Simulation summary

| Crystal | Symmetry | Case | experiment | Functional | Result |
|---|---|---|---|---|---|
| orthorhombic La2N4W | Fddd | (010) slab, thickness t = 5.3 Å | - | DFT-r2SCAN | computed smallest direct gap 1.762 eV |
| monoclinic Ca2O8Zr3 | C2/m | (100) slab, thickness t = 15.7 Å | - | DFT-r2SCAN | ionization energy 4.55 eV |
| orthorhombic ditantalum silicide | Pnma | neutral point defect V(Si), 24-atom simulation cell | - | DFT-HSE06 | density of states within about 0.4 eV of the Fermi level 0.337 states/eV per atom |
| cubic inverse perovskite Ca3GeO | - | point defect Ta(Ca), 1 out of 24 | Ca3GeO (Imma): optical gap 0.8 eV (from a Tauc plot for a direct gap, at room temperature, by diffuse reflectance, on a pressed powder) | HISS | computed widest gap near the Fermi level 0.528 eV; computed gap between filled and empty levels 0.528 eV; net spin moment of the cell 3 μB; largest spin moment on one atom 1.509 μB |